formula & space group & case & functional & remark & average volume per atom [Å3/atom] & lab value \\
\hline
ordered Sn$_{0.2}$Si$_{0.3}$Ge$_{0.5}$ & I-4m2, tetragonal & - & WC & - & 24.5 & - \\
HfTi$_6$N$_7$ & I4/mmm, tetragonal & +2% biaxial strain in the (001) plane & DFT (PBEsol) & - & 10.0 & - \\
NiFe & C2/m, monoclinic & -1.5% uniaxial strain along [010] & DFT (PBE) & - & 11.3 & unstrained NiFe (P4/mmm): volume 11.49 Å³/atom (diffraction) \\
Mg$_4$SnGeSi$_2$N$_8$ & P1, triclinic & - & PET-OMAD-S (machine-learned potential) & - & 11.7 & - \\
Sc2In3AlN6 & Cm & - & MACE-MPA-0 (machine-learned potential) & - & 11.8 & - \\
zinc-blende GaAs & - & - & DFT-LDA & - & 22.0 & volume 22.59 Å³/atom (diffraction) \\
TaVS$_5$ & Pmm2, orthorhombic & - & r2SCAN meta-GGA & doubtful: it relaxed to a cell whose proportions differ from the given one's by over 8% & 27.5 & - \\
ordered Hg$_{0.5}$Mg$_{0.5}$Se & P3m1, trigonal & - & WC & - & 27.6 & - \\